First-principles data

Calculations on Mg4IrAuIn2 (P-6m2) with DFT-PBEsol yield a volume of 19.8 Å3/atom.
Calculations on HfZrAg (P4/mmm) with DFT-r2SCAN yield a volume of 20.8 Å3/atom.
With OFR2, we obtain for hexagonal tantalum digermanide (P6₂22) a volume of 15.9 Å3/atom. Experimentally, TaGe2 (P6222) has a volume of 15.79 Å³/atom (diffraction).
With DFT-r2SCAN, we obtain for Fe2CrCSn (P4/mmm) (remark: doubtful) a volume of 12.4 Å3/atom.
Calculations on cubic IrLiNbTl (F4̄3m) with vdW-DF-C09 yield a volume of 16.1 Å3/atom.
With DFT-r2SCAN, we obtain for monoclinic Ge₃Ni₂PdPtSi (Pm) (-2.4% uniaxial strain along [001]) a volume of 14.4 Å3/atom.
Calculations on rhombohedral Ba₆Ni₅Se₁₅ (R32) with DFT-r2SCAN yield a volume of 25.9 Å3/atom.
Calculations on hexagonal AgAuK₂Se₂ (P6̄m2) with MACE-MPA-0 (machine-learned potential) yield a volume of 28.8 Å3/atom.
With PET-OMat-S (machine-learned potential), we obtain for tetragonal H₆KMnNa (P4₂/mmc) a volume of 13.3 Å3/atom.
With r2SCAN+D3(BJ), we obtain for monoclinic Cl₅HSi₂ (P2₁/c) a volume of 26.1 Å3/atom.
With DFT-HSE06, we obtain for orthorhombic MgPbTe₄Zn₂ (Amm2) a volume of 34.5 Å3/atom.
With SevenNet-0 (machine-learned potential), we obtain for tetragonal CoNi₃Pt₄ (I4/mmm) a volume of 13.4 Å3/atom.